DFT results

When Re2RuPtSi2 [Pmn21] (+1.6% biaxial strain in the (010) plane) is calculated with DFT (PBEsol), the lattice parameter a is 4.004 Å, the length of lattice vector b is 5.723 Å, the lattice parameter c is 7.203 Å, the ρ_calc is 14.58 g cm⁻³, the mean nearest-neighbour (NN) spacing is 2.382 Å and the minimum first-shell coordination distance d_min of Re is 2.441 Å.
We ran PBE+D3(BJ) on ordered In₀.₂₅Ga₀.₇₅Se₀.₇₅S₀.₂₅ [P3m1] ((0001)-plane biaxial strain: -1.2%) and found that its orientationally averaged effective hole mass (harmonic average) is 0.271 m₀, its E_strain is 2.434 meV per atom and its mean in-plane stress σ∥ (positive = tensile) is -1.327 GPa.
When ordered InAs₀.₂₅Sb₀.₇₅ [R3m] is calculated with DFT-LDA, the formation energy per atom is -0.1 eV per atom.
When MgN₂Sn [R3m] is calculated with DFT (r2SCAN) (remark: doubtful: so small a gap may close between the k-points), the calculated band gap is 0.0 eV. In the lab, MgN2Sn (alloy, Fm-3m) shows a band gap of 2.3 eV.
When AsB₃PSb [Cm] is calculated with DFT (PBEsol), the volume is 14 Å3/atom.
We ran PBE+D4 on AlGaIn₄N₆ [Cm] and found that its CBM effective mass is 0.07 m₀.
We ran HSE06@PBE on w-BN ([11̄00] axis strained uniaxially by -1%) and found that its calculated min. direct gap is 10.14 eV. Experimentally, BN (hexagonal (layered), P63/mmc) has a smallest direct gap of 6.42 eV (film, 300 K, photocurrent excitation spectroscopy).
When ordered GaTe₀.₅S₀.₅ [Ima2] is calculated with HSE06@PBE, the calculated min. direct gap is 0.473 eV.
We ran PET-MAD-S 1.6 (machine-learned potential) on In2BNAs2 [P3m1] and found that its volume is 19 Å3/atom.
We ran PET-OMat-S (machine-learned potential) on Co3Ni5Si3Ge [Pm] and found that its frequency of the lowest Γ-point optical mode (negative values denote imaginary frequencies) is 112.4 cm-1.
We ran DFT (PBE) on CCr₂HfN₂ [I4/mmm] (keeping the Ti₂HfCN₂ lattice) and found that its net magnetization is 0.9 Bohr magnetons per atom.
When Si₅Sn [Imm2] (keeping the GeSi₅ lattice) is calculated with DFT (PBEsol) (remark: doubtful: the gap is so narrow that the bands may be crossed or inverted), the calculated min. direct gap is 0.316 eV.
We ran rigid-ion Morse (force field) on BaSnO3 [Imma] (-0.8% uniaxial strain along [001]) and found that its volume is 14 Å3/atom. Experiment gives unstrained BaSnO3 (Pm-3m) a volume of 13.87 Å³/atom (diffraction).
We ran DFT (PBEsol) on Ti2O3 [R-3c] (on the lattice of V2O3) and found that its mean nearest-neighbour (NN) spacing is 1.940 Å and its mean bond length between the Ti site and its 6 nearest neighbours is 1.977 Å.
When Ag₃CSc [Pm3̄m] is calculated with DFT (PBEsol), the incompressibility is 133 GPa.
When AuSbSn₈ [C222] ((001)-plane biaxial strain: +1.5%) is calculated with DFT (r2SCAN), the first-shell Au bond distance (max.) is 2.962 Å and the relative change in the (001) interplanar spacing is -1.524 %.
We ran DFT (PBE) on AlH₄Li [P4̄3m] ((110)-plane biaxial strain: -0.75%) and found that its E_strain is 0.154 meV per atom and its mean in-plane stress σ∥ (positive = tensile) is -0.298 GPa.
We ran r2SCAN+D3(BJ) on CuAu-ordered GaAs₀.₅P₀.₅ [P4̄m2] ((001)-plane biaxial strain: -1.5%) and found that its orientationally averaged effective hole mass (harmonic average) is 0.183 m₀, its E_strain is 4.339 meV per atom and its mean in-plane stress σ∥ (positive = tensile) is -2.202 GPa.
When PtSiTi [Pnma] is calculated with LAK (remark: doubtful: it includes the strain energy of another functional's geometry), the formation energy per atom is -1.0 eV per atom.
When Fe2Co2Pd [R3m] is calculated with EAM (force field), the incompressibility is 149 GPa.
We ran rev-vdW-DF2 on ordered Si₁.₅Ge₀.₅C [P3m1] (pressure: 1 GPa) and found that its near-Fermi-level density of states (DOS, window half-width ≈ 0.4 eV) is 0.241 states/eV per atom.
We ran DFT (PBE) on WO3 [Pm-3m] and found that its volume is 14 Å3/atom. Experiment gives WO3 (P21/c) a volume of 13.22 Å³/atom (diffraction).
When O₄TaW [Cmmm] is calculated with LAK (remark: doubtful: it includes the strain energy of another functional's geometry), the formation energy per atom is -2.4 eV per atom.
We ran DFT (PBEsol) on Mo₂NbTi [P2/m] and found that its ρ_calc is 8.717 g cm⁻³, its mean nearest-neighbour (NN) spacing is 2.702 Å, its lattice parameter a is 2.792 Å, its length of lattice vector b is 4.379 Å, its lattice parameter c is 5.254 Å and its cell angle beta (conventional cell) is 99.42 °.